Computed values

HSE06@PBE predicts that a 2D sheet of Ge$_{2}$Sb$_{4}$SeTe$_{7}$ [Cm, no. 8] (layer number N = 1) has a calculated electronic band gap of 0.57 eV.
r2SCAN+D3(BJ) gives a (10$\bar{1}$0)-oriented slab of ScCuSi (ca. 11 Å thick, in the ordered crystal's own setting) a calculated electronic band gap of 0.00 eV.
LDA gives GaScIn$_{2}$O$_{6}$ [R3, no. 146] a calculated electronic band gap of 2.35 eV.
GGA-PBEsol gives a (001)-oriented surface of PbF$_{2}$ [P2$_{1}$2$_{1}$2$_{1}$, no. 19] (4.0 Å thick) a calculated electronic band gap of 4.95 eV. Experimentally, bulk PbF2 (Fm-3m) has a band gap of 5.84 eV (298 K, reflectance).
HSE03 gives a 2D sheet of TlGaGe$_{2}$Te$_{2}$ [R3m, no. 160] (layer number N = 1) a calculated electronic band gap of 0.19 eV.
HSE06@PBE predicts that the (010) surface of In4GaP4As [Cm] (6.2 Å film) has a calculated electronic band gap of 1.10 eV.
GGA-PBEsol gives a (11$\bar{2}$0)-oriented surface of IrAl$_{3}$ [R$\bar{3}$m, no. 166] (5.8 Å thick) a calculated electronic band gap of 0.00 eV.
HSE06@PBE predicts that a 2D sheet of Bi$_{4}$S$_{3}$Se$_{3}$ [C2/m, no. 12] (layer number N = 1) has a calculated electronic band gap of 1.47 eV.
HSE gives Mg$_{2}$ZnO$_{3}$ [Immm, no. 71] a calculated electronic band gap of 4.46 eV.
HSE predicts that a sheet of WMoS4 [Cm] (1 layer) has a calculated electronic band gap of 2.38 eV. As measured, WMoS4 (alloy, P63/mmc) has an optical gap of 1.87 eV (1 layer, reflectance contrast at room temperature).
HSE predicts that InAlN$_{2}$ [R$\bar{3}$m, no. 166] has a calculated electronic band gap of 2.86 eV. When Al0.5In0.5N (alloy, wurtzite, P63mc) is measured, the optical gap is 2.56 eV (film, sputtered on sapphire, degenerate n-type 10^20-10^21 cm-3, Burstein-Moss shifted).
r2SCAN+D3(BJ) gives a 2D sheet of WMoS$_{3}$Se [Cm, no. 8] (2-layer stack) a calculated electronic band gap of 1.16 eV.